Ga2ZnCoSc4 in R-3m, No. 166, Ag_Zn center, site fraction 1/4
functional: HSE06 hybrid DFT
density of states within about 0.4 eV of the Fermi energy: 0.370 states/eV per atom
spin polarization near EF: -5.74 %
cell spin magnetic moment: 3.417 Bohr magnetons
maximum spin magnetic moment on a single atom: 1.902 Bohr magnetons

RhMnTiGe in F-43m, No. 216, (110) facet, 8.4 Å thick film
functional: BEEF-vdW
work function φ: 4.5 eV

FePtO2, (11-20) film, ~8 Å thick, indexed on the ordered crystal's axes, outermost Fe replaced by Ni
functional: HSE06 hybrid DFT
remark: doubtful: the cells may be in different spin or electronic states, so their differences needn't come from the stated change
magnetization M: 0.4 μ_B/atom

SrAg2Zn2 in P4/nmm, (100) surface, 8.9 Å film
functional: r2SCAN meta-GGA
surface energy σ: 0.8 J/m2

Sn2Pd4Ca in I4/mcm, No. 140, (101) facet, 8.7 Å thick film
functional: DFT-LDA
density of states within about 0.2 eV of the Fermi energy: 0.439 states/eV per atom

Hf2BTe in R-3m, neutral Te-on-B antisite, 28-atom cell, from the pure elements
functional: MS-PBEl
remark: doubtful: it includes the strain energy of another functional's geometry
E_form: 0.8 eV

La5Mg4Ca in P4/mmm, No. 123
functional: HISS
theoretical Eg: 0.0 eV

Bi3Te2Se in P-3m1, No. 164, v_Te× center (site 2 of 2), 36-site supercell, all Δμ = 0 relative to the elemental phases
functional: DFT-LDA
remark: doubtful: it includes the strain energy of another functional's geometry
E_form: 1.8 eV

ReMnBa2O6 in I4/mmm, No. 139
functional: GGA-PBEsol
density of states within about 0.4 eV of the Fermi energy: 0.423 states/eV per atom
spin polarization near EF: -13.37 %
maximum spin magnetic moment on a single atom: 3.631 Bohr magnetons

Mg3BePo4 in P-43m
functional: GGA-PBEsol
theoretical Eg: 1.1 eV

CuPbSrO2F2 in Cmcm, No. 63
functional: GGA-PBEsol
atomic volume: 15 Å^3/atom

diyttrium carbide electride in R-3m, No. 166, (10-11) facet, 12.2 Å thick film
functional: r2SCAN meta-GGA
surface energy σ: 1.3 J/m2

Al2Pd4YCa in P-6m2, No. 187
functional: GGA-PBEsol
remark: without LO-TO splitting
maximum zone-center phonon frequency (no LO-TO splitting): 295 cm-1

Mo3GeSi5 in Imm2, (010) surface, 14.4 Å film
functional: GGA-PBEsol
work function φ: 4.8 eV

PbHfO3 in C2/m, (110) surface, 11.2 Å film
functional: HSE06 hybrid DFT
theoretical minimum vertical band gap: 3.856 eV
lab value: bulk PbHfO3 (perovskite, Pbam): band gap = 3.4 eV (optical measurement)

SrAs in Immm, No. 71, (100) facet, 6.9 Å thick film
functional: GGA-PBEsol
theoretical Eg: 0.0 eV

ZnCaSbH in P3m1, No. 156
functional: HSE06 hybrid DFT
theoretical largest energy gap near the Fermi level: 1.552 eV
theoretical electronic gap between occupied and empty levels: 1.552 eV

FeTlBr3 in Pnma, No. 62, (001) facet, 7.5 Å thick film
functional: r2SCAN+rVV10
theoretical Eg: 1.1 eV

bismuth indate in R3c, No. 161, (11-20) facet, 11.7 Å thick film
functional: r2SCAN+D3(BJ)
E_vac − E_CBM: 3.5 eV

Al6Cu3Ni2Pt in Fmm2, No. 42, Fe_Al center (next to 6 Al, 2 Cu, 4 Ni and 2 Pt), site fraction 1/12
functional: BLYP
density of states within about 0.4 eV of the Fermi energy: 0.360 states/eV per atom
spin polarization near EF: -22.15 %
cell spin magnetic moment: 3.143 Bohr magnetons
maximum spin magnetic moment on a single atom: 2.702 Bohr magnetons

SrGeF, (11-20) film, ~8 Å thick, indexed on the ordered crystal's axes, outermost Ge replaced by Si
functional: GGA-PBEsol
E_vac − E_CBM: 2.9 eV

D03 GaFe3
functional: PBEsol+DMFT
maximum PM-phase persistent d-shell moment: 2.267 Bohr magnetons
largest unscreened (instantaneous) d-shell local moment: 2.570 Bohr magnetons

CoIrMo2 in P4/mmm, No. 123, (110) facet, 7.6 Å thick film
functional: HISS
remark: doubtful: it includes the strain energy of another functional's geometry
surface energy σ: 3.6 J/m2

L21 AlCu2Ti, Sb_Cu center, site fraction 1/16
functional: r2SCAN meta-GGA
cell parameter a: 6.050 angstrom
average nearest-neighbor distance at the 8-coordinate dopant site: 2.760 angstrom
volume change per atom: 3.354 %